Simulation summary

In5AsSb4 (I-4, No. 82)
functional: SevenNet-0 (machine-learned potential)
min. optical phonon freq. at Γ (imag. as negative): 48.17 cm^-1

W2TiSiC4 (P3m1), +2% biaxial strain in the (0001) plane
functional: DFT-HSE06
min. optical phonon freq. at Γ (imag. as negative): 49.29 cm^-1

TaWN (P4/nmm)
functional: DFT-HSE06
min. optical phonon freq. at Γ (imag. as negative): 116.1 cm^-1

Ba4SbP (P4/mmm, No. 123)
functional: MACE-MPA-0 (machine-learned potential)
min. optical phonon freq. at Γ (imag. as negative): 43.69 cm^-1

Co2NiGe2 (P3m1, No. 156)
functional: DFT-PBEsol
min. optical phonon freq. at Γ (imag. as negative): 96.81 cm^-1
ρph(300 K) in the ab plane: 13.95 uOhm cm
ρph(300 K) along c: 30.70 uOhm cm
dimensionless electron–phonon coupling λel-ph: 0.234
electronic mean free path at T = 300 K: 6.950 nm

Ga4TeSeS2 (Cm, No. 8)
functional: r²SCAN+D3(BJ)
min. optical phonon freq. at Γ (imag. as negative): 60.33 cm^-1

InRh2Ru (Fm-3m, No. 225)
functional: DFT-PBEsol
min. optical phonon freq. at Γ (imag. as negative): 96.91 cm^-1

Li2O (Pnma), +1.2% biaxial strain in the (001) plane
functional: DFT-r2SCAN
min. optical phonon freq. at Γ (imag. as negative): 159.3 cm^-1
relative permittivity εr (electronic contribution, averaged over directions): 2.871
mean long-wavelength refractive index: 1.694
measured: unstrained Li2O (Fm-3m): electronic permittivity = 2.68 (infrared reflectivity), refractive index = 1.644 (at 589 nm, handbook value)

Al4PdRu3 (Pmmm, No. 47)
functional: DFT-PBEsol
min. optical phonon freq. at Γ (imag. as negative): 117.5 cm^-1
dimensionless electron–phonon coupling λel-ph: 0.276
electronic mean free path at T = 300 K: 12.53 nm

ULi3O4 (I4/mmm, No. 139), +3% uniaxial deformation along [100]
functional: PBEsol+U
remark: doubtful
min. optical phonon freq. at Γ (imag. as negative): 102.4 cm^-1

WIrTiAl (F-43m), on the lattice of NbIrTiAl
functional: MACE-MPA-0 (machine-learned potential)
min. optical phonon freq. at Γ (imag. as negative): 49.53 cm^-1

Ge4SnSSe4 (R3m, No. 160)
functional: DFT-r2SCAN
min. optical phonon freq. at Γ (imag. as negative): 35.34 cm^-1

AlTi2C (R-3m, No. 166)
functional: HISS
min. optical phonon freq. at Γ (imag. as negative): 190.2 cm^-1

MnPbF6 (R-3, No. 148), constrained to the PbReF6 lattice
functional: DFT-r2SCAN
remark: doubtful: it relaxed to a cell whose proportions differ from the given one's by over 8%
min. optical phonon freq. at Γ (imag. as negative): 78.68 cm^-1

Zn2SeTe (Pmm2)
functional: DFT-r2SCAN
min. optical phonon freq. at Γ (imag. as negative): 40.94 cm^-1
lattice thermal conductivity (κxx + κyy + κzz)/3 at 300 K: 9.884 W/m-K
mean κ_lat of the monoisotopic crystal at T = 300 K: 10.25 W/m-K

HgPb2SeS2 (C2/c, No. 15)
functional: MACE-MPA-0 (machine-learned potential)
min. optical phonon freq. at Γ (imag. as negative): -42.01 cm^-1